First-principles data

At the r²SCAN level, Ta5V (space group Cmmm) (+0.75% biaxial strain in the (010) plane) shows a unit-cell parameter a of 4.659 Å, a unit-cell edge length b of 13.68 Å, a lattice parameter c of 3.283 Å, a mass density of 15.17 g cm⁻³, a mean distance to the closest neighbouring atom of 2.771 Å and a distance from tantalum to the closest atom in its first coordination shell of 2.724 Å. According to r²SCAN, tetragonal AgPtSr2N (space group P4/mmm) has a unit-cell parameter a of 5.408 Å, a lattice parameter c of 3.855 Å, a mass density of 7.248 g cm⁻³ and a mean distance to the closest neighbouring atom of 2.517 Å. According to r²SCAN, D019 Fe3Sn (space group P63/mmc) has a unit-cell parameter a of 5.484 Å, a lattice parameter c of 4.353 Å, a mass density of 8.385 g cm⁻³, a mean distance to the closest neighbouring atom of 2.545 Å, a distance from tin to the closest atom in its first coordination shell of 2.746 Å and a distance from tin to the furthest atom in its first coordination sphere of 2.784 Å. When it is measured, a = 5.462, c = 4.354 Å (powder X-ray diffraction). According to r²SCAN, RhAsSe (space group P213) (at 5 GPa) has a unit-cell parameter a of 5.905 Å, a mass density of 8.283 g cm⁻³, a mean distance to the closest neighbouring atom of 2.422 Å, a distance from rhodium to the closest atom in its first coordination shell of 2.437 Å, a distance from rhodium to the furthest atom in its first coordination sphere of 2.487 Å and a ΔV/V of -3.170 %. When RhAsSe (pyrite-type derivative) at ambient pressure is measured, the density is 8.16 g/cm³ (298 K, X-ray density). According to HSE06, rhombohedral ordered IrPTe0.75S0.25 (space group R3) ((0001)-plane biaxial strain: -1.5%) has a unit-cell parameter a of 8.242 Å, a lattice parameter c of 10.51 Å, a mass density of 10.53 g cm⁻³, a mean distance to the closest neighbouring atom of 2.371 Å, a distance from iridium to the closest atom in its first coordination shell of 2.345 Å and a distance from iridium to the furthest atom in its first coordination sphere of 2.593 Å. At the PBEsol level, trigonal HgGeS (space group P3m1) (remark: doubtful) shows a unit-cell parameter a of 3.670 Å and a lattice parameter c of 5.663 Å. At the r²SCAN level, scrutinyite-type stannic oxide shows a unit-cell parameter a of 4.732 Å, a unit-cell edge length b of 5.743 Å, a lattice parameter c of 5.238 Å, a mass density of 7.032 g cm⁻³, a mean distance to the closest neighbouring atom of 2.035 Å and a Sn–neighbour distance averaged over the 6 closest atoms of 2.069 Å. In the lab, SnO2 (Pbcn) shows a = 4.714, b = 5.727, c = 5.214 Å (powder, X-ray diffraction, on the paper's own axes). In the lab, SnO2 (cassiterite, P42/mnm) shows a density of 6.99 g/cm³ (pure material). According to r²SCAN, trigonal In2Ag2MgSr (space group P-3m1) has a unit-cell parameter a of 4.757 Å, a lattice parameter c of 7.615 Å, a mass density of 6.200 g cm⁻³, a mean distance to the closest neighbouring atom of 2.936 Å, a distance from silver to the closest atom in its first coordination shell of 2.762 Å and a distance from silver to the furthest atom in its first coordination sphere of 3.048 Å. At the r²SCAN level, rhombohedral Sc2S3 (scandium sesquisulfide) (space group R-3) (at p = 1.5 GPa) shows a unit-cell parameter a of 6.381 Å, a lattice parameter c of 18.11 Å, a mass density of 2.904 g cm⁻³, a mean distance to the closest neighbouring atom of 2.534 Å, a distance from sulfur to the closest atom in its first coordination shell of 2.526 Å and a distance from sulfur to the furthest atom in its first coordination sphere of 2.637 Å. As measured, Sc2S3 (orthorhombic, Fddd) at ambient pressure has a density of 2.91 g/cm³ (298 K). At the r²SCAN level, hexagonal AlNaAsH (space group P63mc) (at p = 6 GPa) shows a unit-cell parameter a of 3.890 Å, a lattice parameter c of 9.969 Å, a mass density of 3.200 g cm⁻³, a mean distance to the closest neighbouring atom of 1.998 Å, a distance from aluminum to the closest atom in its first coordination shell of 1.629 Å and a distance from aluminum to the furthest atom in its first coordination sphere of 1.629 Å. According to r²SCAN, orthorhombic AuPd4Fe (space group Pmmm) has a unit-cell parameter a of 2.792 Å, a unit-cell edge length b of 3.829 Å, a lattice parameter c of 8.415 Å, a mass density of 12.52 g cm⁻³, a mean distance to the closest neighbouring atom of 2.699 Å and a Fe–neighbour distance averaged over the 12 closest atoms of 2.725 Å. At the r²SCAN level, BaMgZn2Ga2 (space group P-3m1) shows a unit-cell parameter a of 4.402 Å, a lattice parameter c of 7.908 Å, a mass density of 5.405 g cm⁻³ and a mean distance to the closest neighbouring atom of 2.763 Å. According to r²SCAN, hexagonal Cu5Si (pentacopper silicide) (space group P-62m) (-3% [11-20] uniaxial strain) has a unit-cell parameter a of 4.440 Å, a lattice parameter c of 4.141 Å, a mass density of 8.350 g cm⁻³, a mean distance to the closest neighbouring atom of 2.470 Å, a distance from copper to the closest atom in its first coordination shell of 2.452 Å and a distance from copper to the furthest atom in its first coordination sphere of 2.623 Å. Measurements on unstrained Cu5Si (cubic, P4332) find a density of 7.9 g/cm³. At the r2SCAN+rVV10 level, trigonal SnS (tin(II) sulfide) (space group P3m1) ((0001)-plane biaxial strain: +1.5%) shows a unit-cell parameter a of 3.809 Å, a mass density of 4.475 g cm⁻³, a mean distance to the closest neighbouring atom of 2.633 Å, a distance from tin to the closest atom in its first coordination shell of 2.633 Å, a distance from tin to the furthest atom in its first coordination sphere of 2.633 Å and an εzz (z normal to the (0001) plane) of -1.809 %. As measured, unstrained SnS (herzenbergite, GeS type, Pnma) has a density of 5.197 g/cm³ (298 K, X-ray diffraction). At the r2SCAN+D3(BJ) level, trigonal Sn2ZrS2Se4 (space group P3m1) (-1.2% [0001] uniaxial strain) shows a unit-cell parameter a of 3.769 Å, a lattice parameter c of 18.11 Å, a mass density of 5.284 g cm⁻³, a mean distance to the closest neighbouring atom of 2.646 Å, a distance from sulfur to the closest atom in its first coordination shell of 2.570 Å and a distance from sulfur to the furthest atom in its first coordination sphere of 2.605 Å. According to HSE06, trigonal BiAlCsH (space group P3m1) has a unit-cell parameter a of 4.563 Å, a lattice parameter c of 6.746 Å, a mass density of 5.048 g cm⁻³, a mean distance to the closest neighbouring atom of 2.242 Å and a Cs–neighbour distance averaged over the 3 closest atoms of 2.878 Å. According to HSE06, MgTiIrGa (space group F-43m) (+2% uniaxial strain along [111]) has a unit-cell parameter a of 6.214 Å, a mass density of 9.250 g cm⁻³, a mean distance to the closest neighbouring atom of 2.672 Å, a distance from titanium to the closest atom in its first coordination shell of 2.668 Å, a distance from titanium to the furthest atom in its first coordination sphere of 2.760 Å and a strain averaged over the two transverse directions of -0.413 %. At the r²SCAN level, LT-zirconium(IV) molybdate (+2% [001] uniaxial strain) shows a unit-cell parameter a of 5.890 Å, a unit-cell edge length b of 7.279 Å, a lattice parameter c of 9.378 Å, a mass density of 3.396 g cm⁻³, a mean distance to the closest neighbouring atom of 1.784 Å and a distance from molybdenum to the closest atom in its first coordination shell of 1.691 Å. As measured, ZrMo2O8 (Pmn21) has a = 5.879, b = 7.329, c = 9.13 Å (295 K, powder X-ray diffraction, on the paper's own axes). As measured, unstrained ZrMo2O8 (monoclinic, C2/c) has a density of 4.771 g/cm³ (powder, X-ray density, X-ray diffraction). At the r²SCAN level, tetragonal Ru5TaSi4 (space group P4/mmm) (at p = 2 GPa) shows a unit-cell parameter a of 2.906 Å, a lattice parameter c of 15.28 Å, a mass density of 10.28 g cm⁻³, a mean distance to the closest neighbouring atom of 2.510 Å, a distance from silicon to the closest atom in its first coordination shell of 2.452 Å and a distance from silicon to the furthest atom in its first coordination sphere of 2.566 Å. At the r²SCAN level, Ca2Au (space group Cmce) (+0.5% uniaxial strain along [100]) shows a unit-cell parameter a of 4.458 Å, a unit-cell edge length b of 7.037 Å, a lattice parameter c of 13.01 Å, a mass density of 4.509 g cm⁻³, a mean distance to the closest neighbouring atom of 2.922 Å and a distance from calcium to the closest atom in its first coordination shell of 2.922 Å. According to r²SCAN, cubic AlLiK2H6 (space group Fm-3m) has a unit-cell parameter a of 7.775 Å, a mass density of 1.670 g cm⁻³, a mean distance to the closest neighbouring atom of 2.004 Å, a distance from lithium to the closest atom in its first coordination shell of 2.113 Å and a distance from lithium to the furthest atom in its first coordination sphere of 2.113 Å. Measurements on AlLiK2H6 (R-3m) find a density of 1.571 g/cm³. According to r²SCAN, tetragonal GaIn2Sb3 (space group I-4m2) has a unit-cell parameter a of 4.531 Å, a lattice parameter c of 19.32 Å, a mass density of 5.567 g cm⁻³ and a mean distance to the closest neighbouring atom of 2.759 Å. At the HSE06 level, tetragonal ordered Mg0.2Hg0.4Zn0.4Te (space group I-4m2) shows a unit-cell parameter a of 4.498 Å, a lattice parameter c of 32.05 Å, a mass density of 6.117 g cm⁻³ and a mean distance to the closest neighbouring atom of 2.738 Å. According to r²SCAN, Sr2SbSnAs (space group P21/m) has a unit-cell parameter a of 7.125 Å, a unit-cell edge length b of 4.514 Å, a lattice parameter c of 11.29 Å, a mass density of 4.700 g cm⁻³, a mean distance to the closest neighbouring atom of 2.890 Å and a β (conventional cell) of 107.3 °. At the r²SCAN level, tetragonal ordered Sn0.375Si0.625 (space group I-42m) shows a unit-cell parameter a of 5.868 Å, a lattice parameter c of 11.72 Å, a mass density of 4.087 g cm⁻³ and a mean distance to the closest neighbouring atom of 2.461 Å. At the r²SCAN level, delafossite CoPtO2 ((10-10)-plane biaxial strain: +1.5%) shows a unit-cell parameter a of 2.810 Å, a lattice parameter c of 18.05 Å, a mass density of 11.40 g cm⁻³, a mean distance to the closest neighbouring atom of 1.930 Å, a distance from cobalt to the closest atom in its first coordination shell of 1.898 Å and a distance from cobalt to the furthest atom in its first coordination sphere of 1.911 Å. Measurements on unstrained CoPtO2 (delafossite, R-3m) find a = 2.82, c = 17.8 Å. At the r²SCAN level, monoclinic ordered Sn0.375Si0.125Ge0.5 (space group Cm) (at p = 1.5 GPa) shows a unit-cell parameter a of 14.03 Å, a unit-cell edge length b of 4.185 Å, a lattice parameter c of 7.284 Å, a mass density of 5.319 g cm⁻³, a mean distance to the closest neighbouring atom of 2.511 Å and a distance from germanium to the closest atom in its first coordination shell of 2.453 Å. According to r²SCAN, tetragonal HgCuAgSiS4 (space group I-4) has a unit-cell parameter a of 5.574 Å, a lattice parameter c of 10.65 Å, a mass density of 5.300 g cm⁻³ and a mean distance to the closest neighbouring atom of 2.268 Å. At the r²SCAN level, tetragonal PbTa2O6 (lead metatantalate) (space group P4/mmm) (+1.5% [001] uniaxial strain) shows a unit-cell parameter a of 3.930 Å, a lattice parameter c of 8.130 Å, a mass density of 8.795 g cm⁻³, a mean distance to the closest neighbouring atom of 2.063 Å, a distance from lead to the closest atom in its first coordination shell of 2.768 Å and a distance from lead to the furthest atom in its first coordination sphere of 2.779 Å. According to r²SCAN, orthorhombic AgPdSrBa (space group Amm2) has a unit-cell parameter a of 4.787 Å, a unit-cell edge length b of 4.420 Å, a lattice parameter c of 11.83 Å, a mass density of 5.831 g cm⁻³ and a mean distance to the closest neighbouring atom of 3.086 Å. According to r²SCAN, monoclinic V3Ti2C4 (space group C2/m) (at p = 8 GPa) has a unit-cell parameter a of 9.695 Å, a unit-cell edge length b of 2.929 Å, a lattice parameter c of 7.187 Å, a mass density of 5.505 g cm⁻³, a mean distance to the closest neighbouring atom of 2.009 Å and a distance from carbon to the closest atom in its first coordination shell of 1.961 Å. At the r²SCAN level, rhombohedral NbRbCl6 (space group R-3) (at p = 8 GPa) shows a unit-cell parameter a of 8.677 Å, a lattice parameter c of 8.036 Å, a mass density of 3.718 g cm⁻³, a mean distance to the closest neighbouring atom of 2.449 Å and a mean distance d_avg of the 12 nearest atoms from the Rb site of 3.265 Å.